NiInSn [I4/mmm], on the lattice of NiAuSn; PBEsol (remark: without LO-TO splitting); highest phonon wavenumber at q = 0 (without LO–TO splitting) 227 cm^-1
CsCu3S2 [C2/m], on the lattice of TlCu3S2; PBEsol (remark: without LO-TO splitting); highest phonon wavenumber at q = 0 (without LO–TO splitting) 343 cm^-1
RbLiCdTe2 [I-4m2]; PBEsol (remark: without LO-TO splitting); highest phonon wavenumber at q = 0 (without LO–TO splitting) 280 cm^-1
hexagonal CdTe, +1% biaxial strain in the (11-20) plane; SevenNet-l3i5 (machine-learned potential) (remark: without LO-TO splitting); highest phonon wavenumber at q = 0 (without LO–TO splitting) 129 cm^-1 [measured: unstrained CdTe (F-43m): highest zone-centre phonon = 141 cm⁻¹ (Raman scattering)]